First-principles data

crystal; symmetry; case; method; remark; result; expt.
half-Heusler MgCuSn; -; -; RPBE; -; lattice constant a 6.3156 Å; a = 6.224 Å (diffraction)
gas-phase reaction Sr(iPr-amd)2 + H2O → Sr(OH)(iPr-amd) + HiPr-amd; -; iPr-amd: N,N'-diisopropylacetamidinato; ωB97M(2)//PBE0-D3(BJ); not checked against measurements; enthalpy of reaction at 298 K 39.2 kJ/mol; -
β-SiC; -; C-site Mn, charge state +1, 2 unpaired electrons, off-site Mn resembling a vacancy-interstitial pair, free-carrier scattering neglected, defect concentration 1 × 10²⁰ cm⁻³; PBEsol (partly with r²SCAN force constants) + T-matrix and Boltzmann transport; "the same calculation in r2SCAN missed its lab check on dopants that give free carriers; the defect's scattering is probably a little low; leaves out scattering by the defect's spin or reorientation; may not be converged in the phonon mesh; from a small supercell, whose images affect the defect strongly"; lattice thermal conductivity at 300 K with defect scattering from force-constant changes only 199 W/mK; -
reaction MoCl4(g) + 3/2 Si2H6(g) → MoSi2(s) + SiCl4(g) + 9/2 H2(g); -; -; CCSD(T) with measured sublimation enthalpies and rev-vdW-DF2's formation energy of the solid; -; 298 K reaction enthalpy -6.01 eV; -
H₂* on Br-precovered Mo(110), 3.6 Br nm⁻²; -; A = 1.12 nm²; rev-vdW-DF2; "this method missed its lab check on clean surfaces; it may split as it lands"; E_ads − E_ads(clean surface), positive if weaker 0.03 eV; -
layered hexagonal Al₀.₇₅Sc₀.₂₅N alloyed with Ga (8.33% of the cation sublattice), flat layers imposed; -; in-plane lattice fixed to that of wurtzite (0001) at +1% biaxial strain, one Al₃₂Sc₁₂Ga₄N₄₈ special quasirandom structure; r²SCAN+rVV10; -; "volume/cation 20.47 Å3; axial ratio 1.370; average in-plane stress (positive = tensile, negative = compressive) -21.3 GPa"; -
loss of one I atom from adsorbed Ti(NH₂)I₃ to the N/Ti-terminated TiN(100) surface, leaving Ti(NH₂)I₂* and I*; -; -; harmonic transition-state theory on r²SCAN+rVV10//rev-vdW-DF2; "the same calculation in rev-vdW-DF2 missed its lab check on barriers; no saddle was found on the path"; "log10(k1/s⁻¹), forward step, T = 200 °C 7.3; log10(k1/s⁻¹), forward step, T = 300 °C 8.5; log10(k1/s⁻¹), forward step, T = 400 °C 9.4; log10 kb (s⁻¹ per site, unit coverages) at 300 °C 12.8"; -
Al-terminated θ-CuAl2(101) with a flat, clean surface; -; cut with its top layer 0.34 Å above the next (Cu) layer, primitive surface cell; LAK + Boltzmann transport; the same calculation in r2SCAN missed its lab check on pure metals; "degree of diffuse electron scattering, 1 - p (0 when purely specular) 0.942; (ρ_film − ρ0)·t/2 for a thick film with two identical surfaces, averaged over current directions 14.40 μΩ cm nm; Δρ·d per surface, thick-film limit, I ∥ [010] 15.21 μΩ cm nm; Δρ·d per surface, thick-film limit, I ∥ [10-1] 13.62 μΩ cm nm; fraction of drift momentum lost in electron scattering, 1 - p, before relaxation (0 if specular) 0.971; dρ/d(1/t) per surface in the thick-film limit for specularity parameter p = 0 15.29 μΩ cm nm"; -
SiH(CH3)3 adsorbed on Ir(111); -; -; RPBE//rev-vdW-DF2; the same calculation in rev-vdW-DF2 missed its lab check; "binding energy to the surface (negative if bound) 0.34 eV; E_f [CH₄(g)/SiH₄(g)/H₂(g) reference] 1.32 eV"; -
methylated amorphous SiO₂ with 2.8 × 10¹⁴ Si-CH₃/cm² and 1.4 × 10¹⁴ OH/cm² (SiOCH model); -; (diethylamino)trimethylsilane adsorbed, supercell area of 1.45 nm²; optB88-vdW//r²SCAN+rVV10; "not checked against measurements; one patch of a glass that a learned potential made; the slab may have a lower form"; molecular adsorption energy, E(surface + molecule) − E(surface) − E(molecule) -1.06 eV; -
Te-doped 3C-SiC (F-43m) with 6.25% of the C sites substituted (3.0×10²¹ cm⁻³); -; non-SOC calculation, ordered array of neutral impurities, host at its undoped r2SCAN lattice constants; HSE06 on r²SCAN geometries; not checked against measurements; "mean energy of the Te p level in the valence band (above the valence band edge) -0.69 eV; bottom of the Te p level in the valence band (above the valence band edge) -0.81 eV; top of the Te p level in the valence band (above the valence band edge) -0.52 eV; filling of the Te p level in the valence band 100 %; share on Te of the Te p level in the valence band 29 %"; -
near-interfacial V_O defect with one F atom added, a-Al₂O₃ on a-InGaZnO₄; -; a-Al₂O₃ side of interface 2, d = 1.4 Å; HSE06 hybrid DFT; "one site in one model; a nearby site is lower; a lower state of another sort isn't counted; a lower structure may be missing; not checked against measurements"; "binding energy versus interstitial F 4.2 Å into amorphous Al₂O₃, positive if bound, p-type limit with EF at the a-InGaZnO₄ VBM 1.89 eV; binding energy of F relative to interstitial F at 4.2 Å into the amorphous Al₂O₃, positive for bound, EF at the a-InGaZnO₄ midgap 1.89 eV; binding energy of F relative to interstitial F at 4.2 Å into the amorphous Al₂O₃, positive for bound, EF at the a-InGaZnO₄ CBM 1.89 eV"; -
a-In–Ga–Zn–O with cation ratio In:Ga:Zn = 3:1:2; -; "Zn atom (bonded to 4 O; to 5 O without the defect; 3.58 Å from the defect) at an O vacancy holding two H (charge 0; as two H on metals; the missing O was bonded to 1 In, 1 Ga and 2 Zn; nearest metals Zn at 1.9 Å, Ga at 1.9 Å, Zn at 2.2 Å, In at 2.8 Å and Ga at 3.4 Å)"; r2SCAN meta-GGA; "such values missed their lab check; a learned potential made the glass"; "C_Q (e²qQ/h) of ⁶⁷Zn 16.7 MHz; asymmetry ηQ of the quadrupole coupling tensor 0.66"; -
unpassivated CaO(100) surface; -; reaction Ca* + 2 H(Me2amd)(g) → Ca vacancy holding 2 H + Ca(Me2amd)2(g) (Me2amd = N,N'-dimethylacetamidinate) at a top Ca atom (originally bonded to 5 O), cell area 1.37 nm²; r²SCAN+rVV10; this method missed its lab check on which materials etch; ΔE_rxn per atom removed (overall reaction) 1.28 eV; -
a-In–Ga–Zn–O with cation ratio In:Ga:Zn = 5:1:6; -; In atom (bonded to 6 O at 2.08 to 2.61 Å), no defects, quench #1; LAK on r²SCAN geometries; "such values missed their lab check, which had only other elements; a learned potential made the glass"; ¹¹⁵In NMR quadrupolar coupling parameter C_Q 310 MHz; -
NiAl; Pm-3m; Al on Ni's site paired with one Ni vacancy; RPBE; the same calculation in r2SCAN missed its lab check on diffusion in compounds; effective energy of formation of the defect at 300 °C, stoichiometric crystal 2.53 eV; -
elementary step Al(acac)(N(CH₃)₂)2* → Al(N(CH₃)₂)2* + acac* over RhAl(110) with mixed Al/Rh termination; -; acac: acetylacetonate; harmonic transition-state theory on rev-vdW-DF2; "this method missed its lab check on barriers; the saddle has no imaginary mode on a rigid slab; the barrier may be too low, as DFT didn't follow the whole path; a much lower path may exist"; "log10(k1/s⁻¹), forward step, T = 200 °C 0.4; log10(k1/s⁻¹), forward step, T = 300 °C 2.9; log10(k1/s⁻¹), forward step, T = 400 °C 4.7; log10 kb (s⁻¹ per site, unit coverages) at 300 °C 5.0; log10 of the reaction probability per incident gas molecule at 300 °C -0.2"; -
IGZO; P2/m, No. 10; complex of a Zn vacancy defect and a Zn vacancy defect (VZn–VZn), Ga and Zn ordered in rows, charge -1, spin 1/2, about C1 symmetry, nucleus: In with 6 O at 2.07 to 2.30 Å, 3.9 Å from the atom with the most spin; r²SCAN on HSE06 geometries; the isotropic part lacks core polarization; "isotropic part of the ¹¹⁵In hyperfine interaction -6.76 MHz; axial hyperfine parameter b for indium-115 (with A∥ = a + 2b) 0.23 MHz"; -
alumina; -; Al recoil, corundum phase, 190 atoms, 0 K, recoil atom 6-fold coordinated by O, initial velocity at ≈3° to [10-10] and 37° to the vector toward a coordinating atom, along a line passing 0.6 Å from the Al atom 2.7 Å in front; r²SCAN molecular dynamics; -; "maximum displacement of the primary knock-on atom after a recoil of 11.9 eV 0.99 Å; maximum displacement of the primary knock-on atom after a recoil of 17.2 eV 1.27 Å; maximum displacement of the primary knock-on atom after a recoil of 20.6 eV 1.37 Å; maximum displacement of the primary knock-on atom after a recoil of 24.8 eV 1.49 Å; maximum displacement of the primary knock-on atom after a recoil of 29.7 eV 1.61 Å; maximum displacement of the primary knock-on atom after a recoil of 35.7 eV 1.75 Å"; -
HZO; P-1, No. 2; Hf-site Ge (GeHf), alloy with ordered site occupancies; r2SCAN meta-GGA; -; "Bader charge of the Ge atom in charge state +2 2.47 e; Bader charge of the Ge atom in charge state 0 2.49 e; Bader charge of the Ge atom in charge state -2 1.42 e"; -
non-polar orthorhombic (Pbcn) HfO2 with Mg on 3.12% of the cation sites and compensating vacancies on 1.56% of the O sites; -; clamped to the polar phase's (001) plane at -2% biaxial strain, in its own lowest orientation, one quasi-random Hf31MgO63 cell; HSE06 on r²SCAN+rVV10 geometries; not checked against measurements; ΔE relative to the polar Pca2_1 film -26.6 meV per formula unit; -
the reaction TiCpCl3* → Ti(cyclo[CCHCHCHCH])Cl3* + H* on Si-terminated C54-TiSi2(111) precovered with 7.3 CH3 per nm²; -; 1.36 nm² cell; rev-vdW-DF2; "this method missed its lab check on clean surfaces' barriers; the surface itself rearranges; the layer rearranges into a lower form than its reference; counts from the reactant's rearranged layer; the top may be too high, as its layer is in a higher form than the reactant's; may include a further rebuilding of the surface"; energy barrier for the surface reaction from the adsorbed initial state 2.25 eV; -
tetragonal ZrO₂ in P42/nmc with Si on 12.5% of cation sites, dopants filling adjacent cation planes in sequence, normal to c of the polar phase; -; fully relaxed Zr₂₈Si₄O₆₄ supercell; r²SCAN+rVV10; "this method missed its lab check; the monoclinic phase is strongly distorted"; energy difference from the monoclinic phase, E − E_monoclinic -93.3 meV per formula unit; -
gas-phase dissociative ionization e⁻ + GaMe2Et → GaMeEt + CH3⁺ + 2 e⁻; -; -; r²SCAN-D4//ωB97X-D3(BJ); not checked against measurements; thermodynamic threshold (T = 0 K) 13.11 eV; -